{"compound": "Ge2STe", "space_group": "Cm", "system": "+2.4% uniaxial strain along [100]", "method": "GW (G0W0@PBE)", "theoretical VBM–CBM gap [eV]": 0.65}
{"compound": "In2Al2P3As", "space_group": "R3m", "system": "on the lattice of In2Ga2P3As", "method": "HSE06", "theoretical VBM–CBM gap [eV]": 1.52}
{"compound": "ferroelectric orthorhombic HfO2", "system": "-2.4% uniaxial strain along [010]", "method": "PBEsol", "theoretical VBM–CBM gap [eV]": 4.42, "expt.": "unstrained HfO2 (phase not stated): band gap = 5.5 eV (bulk)"}
{"compound": "δ-MoN", "space_group": "P6_3mc", "system": "-1.5% biaxial strain in the (0001) plane", "method": "PBEsol", "theoretical VBM–CBM gap [eV]": 0.00, "expt.": "unstrained MoN (P63mc): band gap = 0 eV (a metal, no gap)"}
{"compound": "MgBi2SnO6", "space_group": "Cm", "method": "HSE06", "theoretical VBM–CBM gap [eV]": 4.11}
{"compound": "K3BiO3", "space_group": "P213", "system": "-2.25% biaxial strain in the (111) plane", "method": "HSE06+D3(BJ)", "theoretical VBM–CBM gap [eV]": 4.43}
{"compound": "Cd2SnS2Se", "space_group": "P3m1", "system": "on the lattice of Cd2ZnS2Se", "method": "HSE06", "theoretical VBM–CBM gap [eV]": 1.02}
{"compound": "MgCdTe2", "space_group": "R3m", "method": "HSE06@PBE", "theoretical VBM–CBM gap [eV]": 1.93}
{"compound": "α-NaAlO2", "system": "-0.5% uniaxial strain along [1-100]", "method": "PBEsol", "theoretical VBM–CBM gap [eV]": 4.94}
{"compound": "InAlPAs", "space_group": "Pmm2", "system": "+0.75% biaxial strain in the (001) plane", "method": "PBEsol", "theoretical VBM–CBM gap [eV]": 1.01}
{"compound": "PtNiSi2", "space_group": "Pmn2_1", "method": "TPSS", "theoretical VBM–CBM gap [eV]": 0.00}
{"compound": "PTaO4", "space_group": "Cmmm", "system": "+1% uniaxial strain along [010]", "method": "PBEsol", "theoretical VBM–CBM gap [eV]": 0.00}
{"compound": "GaAl2N3", "space_group": "Cmc2_1", "system": "+3% shear strain between [010] and [100]", "method": "PBEsol", "theoretical VBM–CBM gap [eV]": 3.35, "expt.": "GaAl2N3 (alloy, P63mc): band gap = 4.87 eV (film, optical transmittance and reflectance)"}
{"compound": "GeSi2O6", "space_group": "C222", "system": "+1% biaxial strain in the (001) plane", "method": "PBE", "theoretical VBM–CBM gap [eV]": 4.55}
{"compound": "HfZrO4", "space_group": "P-4m2", "system": "+3.6% shear strain between [001] and [110]", "method": "AM05", "theoretical VBM–CBM gap [eV]": 4.18}
{"compound": "CdZnSeTe", "space_group": "Pmm2", "system": "-2% biaxial strain in the (001) plane", "method": "rSCAN", "theoretical VBM–CBM gap [eV]": 1.13}
{"compound": "W4Se5Te3", "space_group": "P3m1", "system": "-3.6% biaxial strain in the (0001) plane, other dimensions held", "method": "PBE0@PBE", "theoretical VBM–CBM gap [eV]": 1.62}
{"compound": "HfTaC2", "space_group": "P-4m2", "system": "+2% biaxial strain in the (100) plane", "method": "PBEsol", "theoretical VBM–CBM gap [eV]": 0.00}
{"compound": "Ge2PtS3Se3", "system": "atomically thin sheet, +2% biaxial strain in its plane", "method": "HSE06@PBE", "theoretical VBM–CBM gap [eV]": 1.26}
{"compound": "Zr3TiO8", "space_group": "Pmm2", "method": "LDA", "theoretical VBM–CBM gap [eV]": 2.65}
{"compound": "CsLaNF", "space_group": "R3m", "system": "-3% uniaxial strain along [11-20]", "method": "SCAN", "theoretical VBM–CBM gap [eV]": 1.65}
{"compound": "NaLaTi2O6", "space_group": "P4/mmm", "method": "LDA", "theoretical VBM–CBM gap [eV]": 1.91}
{"compound": "rocksalt ScAs", "space_group": "Fm-3m", "method": "HSE06", "theoretical VBM–CBM gap [eV]": 0.00, "expt.": "band gap = 0 eV (metallic, no gap)"}
{"compound": "beta-K2Hg3Ge2S8", "system": "+1.5% uniaxial strain along [100]", "method": "HSE06@PBE", "theoretical VBM–CBM gap [eV]": 2.36, "expt.": "unstrained K2Hg3Ge2S8 (monoclinic, C2): band gap = 2.7 eV"}